| Compound | Symmetry | Case | Method | Volume [Å³ per atom] | measured |
|---|---|---|---|---|---|
| ZrSn2S3Se3 | P3m1 | - | PET-OMat-S+D3(BJ) (machine-learned potential) | 24 | - |
| ordered AlP0.8As0.2 | I-4m2 | - | GFN1-xTB (tight binding) | 21 | - |
| Hf2GeN | P63/mmc | (0001) plane strained biaxially by +2.4% | rev-vdW-DF2 | 16 | - |
| Mg2SiGeAs4 | I-4 | - | DFT-r2SCAN | 24 | - |
| Nb3C2 | R3m | - | DFT-r2SCAN | 13 | - |
| GeSi5C5Sn | P3m1 | (0001) plane strained biaxially by +0.8% | DFT-HSE06 | 13 | - |
| Al5N3P2 | R-3m | - | optPBE-vdW | 11 | - |
| GeSi5 | Imm2 | under uniaxial strain of +2% in the [001] direction | DFT-PBEsol | 21 | - |
| TaAu3 | P4/mmm | - | PBEsol+SOC | 17 | - |
| Cd3Al2O6 | I4/mmm | at p = 6 GPa | DFT-r2SCAN | 11 | - |
| La3AuGa2 | P4/mmm | (001) plane strained biaxially by -1.5% | DFT-r2SCAN | 27 | - |
| SrIr2B2 | Fddd | - | DFT-r2SCAN | 15 | volume 15.19 Å³/atom (diffraction) |
| Ti4FeS4 | I4/m | - | PET-OMat-S (machine-learned potential) | 16 | - |
| CaCuP | P63/mmc | - | DFT (LDA) | 17 | - |
| hcp Ni | - | - | DFT-PBEsol | 10 | Ni (Fm-3m): volume 10.94 Å³/atom (293 K, diffraction) |
| Cs2SrF4 | I4/mmm | - | DFT-HSE06 | 24 | - |